Calculations on BaPd2InSn (space group P4/nmm) with r2SCAN yield a crystallographic density Dx of 7.88 g/cm^3, an energy relative to competing phases of 4 meV/atom, a cohesive energy per atom of 3.90 eV per atom and a N(EF) of 0.63 per eV per atom.
With HSE06, we obtain for wurtzite ZnS (space group P63mc, hexagonal) a computed energy band gap of 3.4 eV. Measurements on it find a band gap of 3.91 eV (2H, 2 K, gap at Gamma).
Calculations on LiBF4 (space group I-4, tetragonal) with r2SCAN yield a clamped-ion dielectric permittivity ε(∞) of 1.62.
With PBE, we obtain for KCaPt2P2 (space group P-6m2) a volume per atom of 23 A^3/atom.
With r2SCAN, we obtain for Mg2TaN3 (space group C2/c) a shear modulus of elasticity of 79 GPa and a Young's modulus (Y) of 204 GPa.
Calculations on SrAgAl (space group P213, cubic) with linear response in r2SCAN yield an electron-phonon coupling constant λ (r2SCAN) of 0.27.
Calculations on Y5S7 (space group C2/m) with r2SCAN yield a net magnetic moment μ of 0.0 Bohr magnetons per atom.
Calculations on TeBr2Cl2 (space group I-42m, tetragonal) with r2SCAN+rVV10 yield a volume per atom of 32 A^3/atom.
With r2SCAN, we obtain for breithauptite (NiSb) (space group P63/mmc, hexagonal) an e-ph-limited resistivity at room temperature, minimised over current direction of 7.65 uOhm cm.
Calculations on NaBF4 (space group I41/a, tetragonal) with r2SCAN yield a volume per atom of 11 A^3/atom. As measured, NaBF4 (Cmcm) has a volume of 12.11 Å³/atom (diffraction).
Calculations on Pd4AgCdP (space group P4/mmm, tetragonal) with PBEsol yield a resistivity ρ at 300 K of 11 uOhm cm.
With HSE06, we obtain for KNaO (space group P-62m, hexagonal) a computed Eg (direct) of 3.38 eV.